CaCuIn2 (Cmcm): calculated and measured properties

### Volume
| source | value | notes |
|---|---|---|
| HISS | 22.43 Å³/atom | calculated |
| DFT-PBEsol | 21.51 Å³/atom | calculated |
| MACE-MPA-0 (machine-learned potential) | 22.71 Å³/atom | calculated |
| PET-OMat-S (machine-learned potential) | 22.72 Å³/atom | calculated |
| DFT (LDA) | 20.68 Å³/atom | calculated |
| vdW-DF-cx | 21.93 Å³/atom | calculated |
| DFT-PBE | 22.81 Å³/atom | calculated |
| DFT (r2SCAN) | 22.12 Å³/atom | calculated |
| r2SCAN+rVV10 | 21.75 Å³/atom | calculated |
| hybrid DFT (HSE06) | 22.59 Å³/atom | calculated |
| experiment | 22.09 Å³/atom | diffraction |